## BeFeGe2O6 (C2/c)
r2SCAN+U results
calculated E$_g$^dir: 2.33 eV

## BiSnSbO6 (P-31c)
HSE06 hybrid DFT results
calculated E$_g$^dir: 3.86 eV
calculated SOC-corrected band gap: 3.02 eV
calculated smallest direct gap including spin–orbit coupling (SOC): 3.41 eV
measured: BiSnSbO6 (cubic pyrochlore, Fd-3m): band gap = 2.83 eV (powder, UV-vis diffuse reflectance)

## LiEuLuS$_3$ (C2/m)
HSE06 hybrid DFT results
calculated E$_g$^dir: 0.97 eV

## nickel sulfate (Pnma)
HSE06 hybrid DFT results
calculated E$_g$^dir: 5.17 eV